{"compound": "Bi2O2Se", "space_group": "I4/mmm", "system": "(101) surface, 3.7 Å film", "method": "PET-OMat-S (machine-learned potential)", "surface energy γ [J/m^2]": 0.3}
{"compound": "Ge3Si3N8", "space_group": "Pm", "method": "DFT-HSE06", "theoretical largest energy gap near the Fermi level [eV]": 4.694, "theoretical gap between the highest occupied and lowest unoccupied levels [eV]": 4.694}
{"compound": "W4PS5Se2", "space_group": "P3m1, No. 156", "system": "near configuration", "method": "PBE+D3(BJ)", "pair interaction energy E_int (negative values indicate attraction) [eV]": 0.191}
{"compound": "ZrHfO4", "space_group": "I-4m2", "system": "neutral Hf vacancy, 30-atom cell", "method": "DFT-PBEsol", "total spin moment per cell [μB]": 4, "largest single-site spin moment (m_max) [μB]": 0.534}
{"compound": "AlInSc3N5(110)", "space_group": "I4mm, No. 107", "system": "8.9 Å thick", "method": "DFT-PBEsol", "surface energy γ [J/m^2]": 1.0}
{"compound": "ordered CaAs2.5P0.5", "space_group": "Cm, No. 8", "method": "PET-OMAD-S (machine-learned potential)", "bulk elastic modulus [GPa]": 47}
{"compound": "CdSiMoO6", "space_group": "P312", "method": "DFT-PBEsol", "cell length a [Å]": 4.931, "lattice constant c [Å]": 4.773}
{"compound": "Ni3Co", "space_group": "P6_3/mmc, No. 194", "measured": "Ni3Co (alloy, Fm-3m): ordered moment 1.9 μB (for Co, neutron diffuse scattering)", "method": "DFT-PBEsol", "DOS within ~0.2 eV of EF [states/eV per atom]": 1.530, "DOS spin polarization near EF [%]": -78.68, "largest single-site spin moment (m_max) [μB]": 1.745}
{"compound": "In3Sb3SeTe2S6", "space_group": "Cm", "method": "PBE+D3(BJ)", "density [g/cm^3]": 5.439, "average nearest-neighbor distance [Å]": 2.688, "cell length a [Å]": 20.59, "lattice constant b [Å]": 3.949, "lattice constant c [Å]": 10.46, "conventional unit-cell parameter β [degrees]": 117.4}
{"compound": "GeSSe", "space_group": "P3m1, No. 156", "system": "two-dimensional crystal, 2 layers thick", "method": "PET-OMat-S+D3(BJ) (machine-learned potential)", "energy of cleavage [J/m^2]": 0.3}
{"compound": "ordered Ga0.5Al0.5Te", "space_group": "P3m1, No. 156", "method": "MS2", "remark": "doubtful: it includes the strain energy of another functional's geometry", "E_form [eV per atom]": -0.4}
{"compound": "Pt6TiSi2", "space_group": "P3", "system": "Sb substituting for Si (site 1 of 2), 1 in 6", "method": "PET-OMat-S (machine-learned potential)", "substitutional energy [eV]": 1.2}
{"compound": "NaTaO3", "space_group": "R3c", "measured": "NaTaO3 (orthorhombic perovskite, Pnma): formation enthalpy -1378 kJ/mol (powder, 298 K, oxide melt solution calorimetry with thermochemical cycle)", "method": "DFT (LDA)", "E_form [eV per atom]": -3.0}
{"compound": "zinc-blende ZnS", "space_group": "F-43m", "system": "In substituting for Zn, 1 in 16", "method": "DFT-PBEsol", "total spin moment per cell [μB]": 0.923, "largest single-site spin moment (m_max) [μB]": 0.226}
{"compound": "ordered Cd0.5Zn0.5S", "space_group": "P-4m2, No. 115", "method": "DFT-r2SCAN", "cell length a [Å]": 3.956, "lattice constant c [Å]": 5.710}
{"compound": "Mg3Al3In2ScO12", "space_group": "Cm, No. 8", "method": "DFT-HSE06", "remark": "doubtful: it includes the strain energy of another functional's geometry", "ΔH_mix relative to InAlMgO4 (R3m) and ScAlMgO4 (R3m) [meV/atom]": 9.433}